First-principles data

Within HSE06, intrinsic part, bands filled at 300 K, pyrite-type PdN2 (Pa-3) is found to have a spin Hall conductivity in HSE06 of 5 ħ/e S/cm and a spin Hall conductivity in HSE06 with the spin along its own flow of 0 ħ/e S/cm.
Within r2SCAN, Zn2GeS4 (I-4) (temperature: 300) is found to have a lattice thermal conductivity along c at 300 K by the Boltzmann equation in r2SCAN of 10.39 W/(m K).
Within r2SCAN, a TaSiAs(001) slab (P4/nmm) is found to have a surface energy of 0.9 J/m².
As measured, Cd2ZnSe3 (alloy, P63mc) has a thermal conductivity of 2.449 W/(m K) (295 K, photopyroelectric diffusivity and effusivity). Within r2SCAN, Cd2ZnSe3 (Cc) (temperature: 300, grain: 20) is found to have a lattice thermal conductivity in its best direction at 300 K by the Boltzmann equation in r2SCAN of 4.91 W/(m K), a mean lattice thermal conductivity with one isotope of each element at 300 K by the Boltzmann equation in r2SCAN of 4.61 W/(m K), a share of the heat-carrying phonons' scattering that is by four-phonon collisions at 300 K by the Boltzmann equation in r2SCAN of 18.1 %, a free path beyond which half of the heat is carried at 300 K by the Boltzmann equation in r2SCAN of 137.7 nm, a lattice thermal conductivity along a at 300 K by the Boltzmann equation in r2SCAN of 4.83 W/(m K) and a lattice thermal conductivity along b at 300 K by the Boltzmann equation in r2SCAN of 4.43 W/(m K).
Within r²SCAN+rVV10, CuHg2AlS4 (I-4) is found to have a density of 5.98 g/cm³, an energy above competing phases of 18 meV/atom and a cohesive energy of 3.30 eV/atom.
Within BSE on r²SCAN, Sr3P4 (Fdd2) is found to have a linear dichroism of the P K edge of 0.26 Mb and a depth of the P K edge's first peak under the conduction band by the Bethe-Salpeter equation of 0.1 eV.
CaV3O5 (Cmcm) was studied in r2SCAN, where its largest atomic moment equals 1.66 μB, its magnetisation equals 0.00 T and its lead of parallel spins over the best other order equals -123 meV per magnetic atom.
Within Ziman's formula (on r²SCAN's electron-phonon coupling, with PBEsol's spin-orbit correction), Ti3TaC (C2/m) is found to have a rise of the phonon-limited resistivity with temperature at 300 K in r2SCAN, with any correction for spin-orbit coupling of 0.381 % per K.
Zr4AlN2 (Cmcm) was studied in a learned potential, quasi-harmonic to first order, on a structure that the potential relaxed and DFT didn't, where its thermal expansion along c at 300 K by a learned potential equals 6.2 10⁻⁶/K.
LiNi3O4 (C2/m) (element: Ni) was studied in PBEsol+U+V (U and V by linear response), where its largest moment of an atom by PBEsol+U+V equals 1.67 μB.
SmAu2Si2 (I4/mmm) was studied in r²SCAN, from the optical spectrum, where its plasma energy of the free electrons equals 5.15 eV.
defect chalcopyrite zinc thiogallate was studied in r2SCAN, where its lattice thermal conductivity along a at 300 K by the Boltzmann equation in r2SCAN equals 13.67 W/(m K), its lattice thermal conductivity along b at 300 K by the Boltzmann equation in r2SCAN equals 13.67 W/(m K), its lattice thermal conductivity along c at 300 K by the Boltzmann equation in r2SCAN equals 18.24 W/(m K), its free path beyond which half of the heat is carried at 300 K by the Boltzmann equation in r2SCAN equals 176.7 nm, its mean lattice thermal conductivity with one isotope of each element at 300 K by the Boltzmann equation in r2SCAN equals 15.71 W/(m K) and its share of the heat-carrying phonons' scattering that is by four-phonon collisions at 300 K by the Boltzmann equation in r2SCAN equals 7.7 %.